{"formula": "Mn1 Te1", "sg": "R-3m, rhombohedral", "experimental value": "Mn1 Te1 (hexagonal NiAs type, P63/mmc): ordered moment = 4.8 μB (for Mn, neutron diffraction)", "xc": "vdW-DF-cx", "highest spin magnetic moment among all atomic sites [Bohr magnetons]": 4.175}
{"formula": "F2 Fe1 O2 Tl1", "sg": "P-1, triclinic", "xc": "PBE+U", "highest spin magnetic moment among all atomic sites [Bohr magnetons]": 4.280}
{"formula": "Fe1 Mn1 O4 V1", "sg": "C2/c, monoclinic", "xc": "PBE+U", "highest spin magnetic moment among all atomic sites [Bohr magnetons]": 3.900}
{"formula": "Fe2 Ir1 Pd1", "sg": "P4/mmm, tetragonal", "case": "(001)-plane biaxial strain: +0.8%", "xc": "RPBE", "highest spin magnetic moment among all atomic sites [Bohr magnetons]": 2.889}
{"formula": "Mn2Zr2O7", "sg": "Ima2", "xc": "r2SCAN meta-GGA", "highest spin magnetic moment among all atomic sites [Bohr magnetons]": 4.560}
{"formula": "Te2 V1", "case": "atomically thin sheet, cell parameters taken from MoTe2", "xc": "DFT (PBE)", "highest spin magnetic moment among all atomic sites [Bohr magnetons]": 1.361}
{"formula": "Bi3Cr2MnO9", "sg": "Cmc21", "xc": "r2SCAN meta-GGA", "highest spin magnetic moment among all atomic sites [Bohr magnetons]": 3.810}
{"formula": "Be2 Mn1 O6 V2", "sg": "Pnnm, orthorhombic", "xc": "PBE+U", "highest spin magnetic moment among all atomic sites [Bohr magnetons]": 4.590}
{"formula": "SrMnGaF7", "sg": "C2", "xc": "PBE+U", "highest spin magnetic moment among all atomic sites [Bohr magnetons]": 4.670}
{"formula": "Au2 F7 Fe1 Ni1", "sg": "Imma, orthorhombic", "xc": "r2SCAN meta-GGA", "highest spin magnetic moment among all atomic sites [Bohr magnetons]": 4.250}
{"formula": "Fe1 Ni3 O12 Sr6", "sg": "R32, rhombohedral", "xc": "PBE+U", "highest spin magnetic moment among all atomic sites [Bohr magnetons]": 4.230}
{"formula": "Cu2 Fe3 Zn8", "sg": "I-42m, tetragonal", "xc": "DFT (PBE)", "highest spin magnetic moment among all atomic sites [Bohr magnetons]": 2.450}
{"formula": "S7 Se1 Sn2 V2", "sg": "P3m1, trigonal", "xc": "r2SCAN meta-GGA", "highest spin magnetic moment among all atomic sites [Bohr magnetons]": 1.262}
{"formula": "Cr2 O14 Sr5 V3", "sg": "P1, triclinic", "xc": "PBE+U", "highest spin magnetic moment among all atomic sites [Bohr magnetons]": 2.940}
{"formula": "Cr4Bi2O9F2", "sg": "C2/m", "xc": "PBE+U", "highest spin magnetic moment among all atomic sites [Bohr magnetons]": 2.750}
{"formula": "Cs4K2Ni2O5", "sg": "C2/m", "xc": "r2SCAN meta-GGA", "highest spin magnetic moment among all atomic sites [Bohr magnetons]": 1.370}
{"formula": "Co1 Mn1 Pr1", "sg": "Ima2, orthorhombic", "xc": "DFT (PBE)", "highest spin magnetic moment among all atomic sites [Bohr magnetons]": 2.541}
{"formula": "Ba2 O6 V1 Zr1", "sg": "I4/mmm, tetragonal", "xc": "PBE+U", "highest spin magnetic moment among all atomic sites [Bohr magnetons]": 0.990}
{"formula": "Re4 Se5 Te3", "sg": "P3m1, trigonal", "xc": "DFT-LDA", "remark": "doubtful", "highest spin magnetic moment among all atomic sites [Bohr magnetons]": 0.001}
{"formula": "Eu3 Ge2 Pd4 Si2", "sg": "Immm, orthorhombic", "xc": "PBE+U", "highest spin magnetic moment among all atomic sites [Bohr magnetons]": 6.720}
{"formula": "Cs2 K1 Mn2 O4", "sg": "Cmcm, orthorhombic", "xc": "PBE+U", "highest spin magnetic moment among all atomic sites [Bohr magnetons]": 3.690}
{"formula": "FeSi", "sg": "C2/m", "xc": "HSE06 hybrid DFT", "highest spin magnetic moment among all atomic sites [Bohr magnetons]": 2.405}
{"formula": "Cr1 Mn2 O10 Sr5", "sg": "I4/mmm, tetragonal", "xc": "r2SCAN meta-GGA", "highest spin magnetic moment among all atomic sites [Bohr magnetons]": 3.520}
{"formula": "Mn2 O6 Ti1 Zr1", "sg": "R3, rhombohedral", "xc": "DFT-LDA", "highest spin magnetic moment among all atomic sites [Bohr magnetons]": 4.361}
{"formula": "Bi2 Mn1 S4", "case": "atomically thin sheet", "xc": "DFT-LDA", "highest spin magnetic moment among all atomic sites [Bohr magnetons]": 4.103}
{"formula": "Co2 Li1 O8 P2", "sg": "C2, monoclinic", "xc": "r2SCAN meta-GGA", "highest spin magnetic moment among all atomic sites [Bohr magnetons]": 2.960}
{"formula": "Lu1 O6 Sr2 V1", "sg": "Fm-3m, cubic", "xc": "PBE+U", "highest spin magnetic moment among all atomic sites [Bohr magnetons]": 0.000}
{"formula": "Na2LiNi3O6", "sg": "P-1", "case": "-4.5% biaxial strain in the (010) plane, other dimensions held", "xc": "HSE06 hybrid DFT", "highest spin magnetic moment among all atomic sites [Bohr magnetons]": 0.840}
{"formula": "Co2 Ge2 Ta1", "sg": "Pbcm, orthorhombic", "xc": "DFT (PBE)", "highest spin magnetic moment among all atomic sites [Bohr magnetons]": 0.000}
{"formula": "Ge1 Mn3", "sg": "P63/mmc, hexagonal", "experimental value": "ordered moment = 2 μB (hexagonal, for Mn, neutron diffraction)", "xc": "LDA (VWN)", "highest spin magnetic moment among all atomic sites [Bohr magnetons]": 1.419}
{"formula": "F3 Fe2 O1", "sg": "Cmcm, orthorhombic", "xc": "DFT (PBE)", "remark": "not the ground state", "highest spin magnetic moment among all atomic sites [Bohr magnetons]": 3.953}
{"formula": "Ba2 Fe1 Nb1 O6", "sg": "I4/mmm, tetragonal", "xc": "revTPSS", "highest spin magnetic moment among all atomic sites [Bohr magnetons]": 4.013}